Calculated properties

In the lab, bulk Hf2Ge (I4/mcm) shows a band gap of 0 eV (metallic, no gap). Within PBEsol, the (101) surface of Hf2Ge [I4/mcm] (8.2 Å film) is found to have a calculated E_gap of 0.00 eV.
the tetragonal Al2ZnSc3 (110) surface [P4/mmm] (4.6 Å film) was studied in HSE06, where its calculated E_gap equals 0.00 eV.